Computed values

Ru3Pt intermetallic in P6_3/mmc, point defect Cu_{Ru}, 1/18 substitution | r²SCAN | substitution energy: 0.27 eV
MgPtNiAl intermetallic in F-43m, (110) surface plane, d_slab = 12.8 Å | r²SCAN | density of states N(E) averaged over approximately E_F ± 0.2 eV: 0.491 states/eV per atom
Heusler NbNi2Sn, (110) surface plane, d_slab = 8.7 Å | HSE12s (remark: doubtful: it includes the strain energy of another functional's geometry) | surface formation energy: 1.82 J m-2
iridium palladium telluride IrPd2Te6 in P-31m | HISS | density of states N(E) averaged over approximately E_F ± 0.2 eV: 0.241 states/eV per atom
calcium aluminum oxide CaAl2O4 in P2_1/m | HSE06 | cell length a: 5.554 Å | unit cell dimension b: 3.768 Å | cell length c: 7.057 Å | theoretical density: 3.626 g/cc | ⟨d_NN⟩: 1.946 Å | conventional unit cell angle β: 101.4 ° [expt.: a = 5.556, b = 3.763, c = 7.056 Å (on the paper's own axes); CaAl2O4 (P21/c): density 2945 kg/m³ (X-ray)]
In3As2P in Cmc21 | HSE06 | calculated VBM–CBM gap: 0.79 eV [expt.: In3As2P (alloy, F-43m): band gap 0.7 eV (0 K, transmission edge and photoluminescence)]
Ge2PtS2Te2 in C2/m | BEEF-vdW | calculated min. direct gap: 0.503 eV
In6AlAs5Sb2 in P1, neutral In interstitial, 28-atom cell | r²SCAN | maximum change in position of a host atom: 0.378 Å
ordered Ta1.75Nb0.25N in P3m1, point defect O_{N} (site 4 of 4), 1/16 substitution | LDA (remark: doubtful: it includes the strain energy of another functional's geometry) | substitution energy: 0.04 eV
cubic perovskite BaMoO3 in Pm-3m, point defect Na_{Ba}, 25% Na doping | LDA | density of states N(E) averaged over approximately E_F ± 0.4 eV: 0.323 states/eV per atom
B1 GaAs | r²SCAN | volume per atom: 18.9 Å³/atom [expt.: GaAs (F-43m): volume 22.59 Å³/atom (diffraction)]
FeCoPtNi in R3m | vdW-DF-C09 | magnetic moment: 1.30 μB per atom [expt.: FeCoPtNi (alloy, Fm-3m): saturation moment per atom 1.452 μB (50 K, isothermal magnetization)]
Ta3MoS7Se in R3m, point defect Mo_{Ta}^0 (site 2 of 3), 36 atoms per supercell, pure elements as reference | PET-MAD-S 1.6 (machine-learned potential) (remark: doubtful: it includes the strain energy of another functional's geometry) | formation energy: 0.53 eV
TaNbMoP3 in Amm2, (010) surface, 9.8 Å film | HSE06 | calculated VBM–CBM gap: 0.00 eV
titanium nickel antimonide TiNi9Sb2 in P4/mmm | LDA | density of states N(E) averaged over approximately E_F ± 0.4 eV: 0.661 states/eV per atom
Mg3Cd4S6Se in Cm, point defect Cl_{S} (site 2 of 6), 1/12 substitution | BLYP (remark: doubtful: it includes the strain energy of another functional's geometry) | substitution energy: 0.65 eV
Sc2GeN in P6_3/mmc, (11-20) surface plane, d_slab = 8.0 Å | PBEsol | density of states N(E) averaged over approximately E_F ± 0.2 eV: 0.647 states/eV per atom
ScHf2Zr4 in R-3m, (11-20) surface, 4.8 Å film | HSE06 (remark: doubtful: it includes the strain energy of another functional's geometry) | surface formation energy: 1.74 J m-2
chalcopyrite-type ZnSiP2, point defect Co_{Zn}, 1/8 substitution | PET-OMat-S (machine-learned potential) | substitution energy: 1.17 eV
strontium tantalum niobium oxide SrTa2Nb2O6 in P4/mmm, point defect V_{O}^0 (3-fold site), supercell of 33 atoms | r2SCAN-L | density of states N(E) averaged over approximately E_F ± 0.4 eV: 0.266 states/eV per atom
AcAt3 in P63/m, (0001) surface, 4.9 Å film | sX-LDA | calculated VBM–CBM gap: 3.81 eV
Fe4ZnGa in C2/m | BEEF-vdW | magnetic moment: 1.50 μB per atom
InGaZnO4 in R3m, Be substituting for In, 1 in 4 | PBEsol | cell length a: 3.269 Å | cell length c: 25.88 Å | average distance from the impurity site to the 6 nearest atoms: 2.196 Å | change in cell volume per atom: -2.265 %
Ba4Sr2N3H3 in C2/m | PBEsol | mean high-frequency relative permittivity: 7.368 | orientationally averaged refractive index in the long-wavelength limit: 2.714